Calculated properties

formula & space group & system & measured & theory & remark & calculated band gap [eV] \\
\hline
Ni1 S5 Ta2 & Cmcm & geometry optimized at the r²SCAN+rVV10 level & band gap = 0.3 eV (single crystal, 15 K, electronic Raman scattering) & r2SCAN+DMFT at 600 K with a fixed double counting, paramagnetic & - & 0.00 \\
YCrO4 & I41/amd & - & - & MS2 & - & 0.00 \\
Td-WTe$_{2}$ & - & - & WTe2 (1T' monolayer, Pmn21): band gap = 0.06 eV (monolayer, film, ARPES) & r2SCAN+rVV10 & - & 0.00 \\
Eu1 O4 W1 & I4$_{1}$/a & - & - & r2SCAN+rVV10, corrected for spin-orbit coupling & - & 0.11 \\
marcasite RuP$_{2}$ & - & - & optical gap = 1.0 eV (ceramic, 298 K, approximate, sintered, diffuse reflectance) & HSEsol & - & 1.03 \\
pyrophanite (MnTiO$_{3}$) & - & structure optimized with r2SCAN+U & - & r2SCANh & - & 3.10 \\
Fe1 O4 V2 & Fd$\bar{3}$m & - & - & HSE06+D3 & D3 may have made this false & 2.01 \\
RbTbSe2 & R-3m & on the r2SCAN+rVV10 structure & - & HISS & 4f levels left out & 3.05 \\
Cd4As2Br3 & Pa-3 & on the r2SCAN+rVV10 structure & - & G0W0@r2SCAN & - & 2.13 \\
perovskite YTiO$_{3}$ & - & - & band gap = 0.6 eV (single crystal, 4 K, absorption onset) & HSEsol & - & 1.90 \\
Cr1 O4 Pb1 & P2$_{1}$/c & - & band gap = 2.3 eV & B3LYP & - & 3.53 \\
monoclinic NaSbS$_{2}$ & C2/c & geometry optimized with r2SCAN & optical gap = 1.73 eV (at room temperature, by diffuse reflectance, on a powder) & r2SCAN0 & - & 2.35 \\
α-Mg$_{2}$SiO$_{4}$ & - & geometry optimized with r2SCAN & band gap = 8.4 eV (forsterite, single crystal) & G0W0@r2SCAN & - & 8.39 \\
Ba1 Mn1 O3 & P6$_{3}$mc & structure optimized with r2SCAN+U & - & G0W0@HSE06 & - & 4.63 \\
orthorhombic ZnGeN$_{2}$ & Pna2$_{1}$ & - & band gap = 3.4 eV (beta-NaFeO2-type orthorhombic, powder, UV-vis diffuse reflectance) & r2SCANh & - & 3.13 \\
magnesite (MgCO3) & R-3c & - & - & revTPSS & - & 5.28 \\
Ge1 S3 Sn1 & P2$_{1}$/c & geometry optimized at the r²SCAN+rVV10 level & band gap = 2.23 eV & DD-RSH-CAM with spin-orbit coupling & - & 2.45 \\
hexagonal perovskite Ba$_{5}$Nb$_{4}$O$_{15}$ & - & - & band gap = 3.78 eV (powder, diffuse reflectance) & PBE & - & 2.76 \\
Ga4 S7 Sn1 & Pc & - & band gap = 3.1 eV (monoclinic) & optB86b-vdW & - & 2.29 \\
Cl4 Zr1 & P2/c & - & - & HSE06+D3 & - & 4.84 \\
Ba1 Co1 F4 & Cmc2$_{1}$ & - & - & LDA & - & 0.06 \\
rhombohedral Bi$_{2}$Te$_{3}$ & - & geometry optimized at the r²SCAN+rVV10 level & band gap = 0.15 eV (300 K) & HLE17 & - & 0.82 \\
Ba1 S2 Sn1 & P2$_{1}$/c & - & band gap = 2.4 eV (monoclinic) & rev-vdW-DF2 & - & 1.69 \\
monazite-type EuPO$_{4}$ & - & - & - & vdW-DF2 & - & 0.00 \\